Simulation summary

- InScO3 (R-3): DFT (PBEsol) calculated smallest direct gap 3.466 eV
- ordered GaTe0.5Se0.5 (R3m), two-dimensional (2D) nanosheet, 1L: PBE0@PBE calculated smallest direct gap 2.649 eV [measured: GaTe0.5Se0.5 (alloy, monoclinic, C2/m): band gap 1.8 eV (nanostructure, photoluminescence)]